DFT results

When NbNiSi3 (No. 65) is calculated with r²SCAN+rVV10, the volume is 14.2 Å³/atom.
We ran vdW-DF2 on Pb2Cd2SnSe5 (No. 160) and found that its calculated band gap is 0.33 eV.
We ran r²SCAN+rVV10 on ZrS2O8 (No. 12) and found that its electron effective mass is 2.10 m_e.
We ran r2SCAN on Y2S3 (Fddd) (-1% biaxial strain in the (001) plane) and found that its lattice constant a is 7.875 Å, its lattice constant b is 10.99 Å, its lattice constant c is 23.73 Å, its density is 3.546 g/cm³, its mean distance to the nearest neighbour is 2.716 Å and its shortest distance from Y to its first shell of neighbours is 2.703 Å. Measurements on unstrained Y2S3 (δ, P21/m) find a density of 3.87 g/cm³.
When CaHfN2O8 (No. 147) is calculated with LDA (remark: doubtful), the hole mass (harmonic mean over directions) is 1.764 m_e.
When Y5NiS4 (I4/m) is calculated with PBEsol, the volume is 20.5 Å³/atom.
We ran HSE06 on TiNiSi2 (No. 63) and found that its formation energy is -0.59 eV/atom.
When Mn2FeSi (No. 216) is calculated with HSE06 (remark: doubtful: it includes the strain energy of another functional's geometry), the formation energy is 0.23 eV/atom.
When In2Ga3N3Sb2 (No. 160) is calculated with WC (remark: doubtful: it includes the strain energy of another functional's geometry), the formation energy is -0.15 eV/atom.
When BaSr3O3 (No. 44) (+0.5% biaxial strain parallel to (001)) is calculated with HSE06, the lattice constant a is 8.192 Å, the lattice constant b is 8.273 Å, the lattice constant c is 11.47 Å, the density is 3.831 g/cm³, the mean distance to the nearest neighbour is 2.442 Å and the shortest distance from Sr to its first shell of neighbours is 2.400 Å.
When Co3Au3Ag2 (No. 6) (constrained to the Co3Au3In2 lattice) is calculated with HSE06, the calculated band gap is 0.00 eV.
When CSe2 (Cmce) is calculated with M06-HF, the calculated band gap is 7.62 eV.
We ran PET-OMAD-S (machine-learned potential) on Ag8Si (No. 139) and found that its lowest optical phonon at the zone centre (negative if imaginary) is 83.10 cm⁻¹.
When Ir4HgAl3 (No. 123) is calculated with r2SCAN, the calculated band gap is 0.00 eV.
When Pt2Al (No. 51) (+1.5% biaxial strain parallel to (001)) is calculated with r2SCAN, the density of states within about 0.4 eV of the Fermi level is 0.250 states/eV per atom, the energy relative to the unstrained cell is 7.626 meV/atom and the mean in-plane stress, positive in tension is 5.394 GPa.
We ran SOGGA11 on Zn3Hg5Se4Te4 (No. 156) (Cm ordering, 50% unlike pairs) and found that its volume is 32.4 Å³/atom.
When Nb7Ge (No. 139) (-3% [110] uniaxial strain) is calculated with r2SCAN, the volume is 17.6 Å³/atom.
We ran PBEsol on YTaN2O (No. 154) and found that its volume is 12.3 Å³/atom.
When MgGe2Sn2O5 (No. 8) is calculated with HISS (remark: doubtful: the cell's symmetry or starting geometry may have kept it from a lower structure), the electron effective mass is 0.51 m_e.
When Sr3RuFe2O9 (No. 164) is calculated with LDA, the magnetic moment is 0.57 μB/atom.
When CsVCl6 (No. 216) is calculated with MS-B86bl, the formation energy is -1.24 eV/atom.
When BaSnSb2O8 (No. 12) is calculated with MACE-MPA-0 (machine-learned potential), the shear modulus (Hill average) is 20.53 GPa, the Young's modulus (Hill average) is 51.34 GPa, the Poisson's ratio (Hill average) is 0.251, the longitudinal speed of sound in a polycrystal is 3.525 km/s, the transverse speed of sound in a polycrystal is 2.034 km/s and the elastic Debye temperature is 258.9 K.
When Fe3Pt (Immm) is calculated with PBEsol, the volume is 12.4 Å³/atom. Experiment gives Fe3Pt (Pm-3m) a volume of 14.49 Å³/atom (diffraction).
We ran HSE06+D3 on C4O2Se4 (No. 14) (remark: doubtful) and found that its hole mass (harmonic mean over directions) is 3.597 m_e.
We ran HSE06 on LaY3Hf4O14 (No. 166) (-1.5% biaxial strain parallel to (0001)) and found that its calculated smallest direct gap is 5.197 eV and its mean in-plane stress, positive in tension is -5.763 GPa.
When V7Ga2O6 (No. 12) is calculated with r2SCAN (remark: doubtful: a missing or small moment may come from starting with too little spin, or none), the mean distance from the V site to its first shell of neighbours is 1.999 Å.
We ran r²SCAN-L on Ag7Cu (No. 65) (remark: doubtful: it includes the strain energy of another functional's geometry) and found that its formation energy is 0.06 eV/atom.
We ran PBEsol on Y2Ag2In3 (C2/m) and found that its calculated band gap is 0.00 eV.
We ran LDA on NaBaVF6 (No. 149) and found that its volume is 15.1 Å³/atom.
We ran r²SCAN+D3(BJ) on HfSn2S2Se4 (Cm) (+1.6% uniaxial strain along [010]) and found that its energy relative to the unstrained cell is 2.171 meV/atom and its uniaxial stress, positive in tension is 1.737 GPa.
We ran PBEsol on Rb2GeBr3Cl2I (No. 1) (Cm ordering, 40% unlike pairs) and found that its onset of strong absorption (10 per μm) is 4.711 eV, its reflectance at 589 nm is 12.77 %, its refractive index at 589 nm is 2.048, its extinction coefficient at 589 nm is 0.318, its refractive index at 193 nm is 2.153 and its extinction coefficient at 193 nm is 0.968.
We ran PBEsol on VZrCN (No. 160) (-0.5% [0001] uniaxial strain) and found that its volume is 10.4 Å³/atom.